Simulation summary

Q: What does r2SCAN give for Rb₂LiTc₂O₈ in C2?
A: The calculated band gap is 0.3 eV.

Q: What does PBE give for NaInSe2 in R-3m?
A: The volume per atom is 25 Å3/atom.
As measured, it has a volume of 23.79 Å³/atom (diffraction).

Q: What does r2SCAN give for Zr₂TiFe₃Si₃ in Ima2?
A: The density is 6.08 g/cm³, the E_hull (compound itself excluded from the hull) is 30 meV atom⁻¹, the cohesive energy (E_coh) is 5.55 eV/atom and the density of states at the Fermi level is 0.44 per eV per atom.

Task: estimate the HSE06 result for Si₂O₃ClF in P3.
Answer: calculated band gap 7.4 eV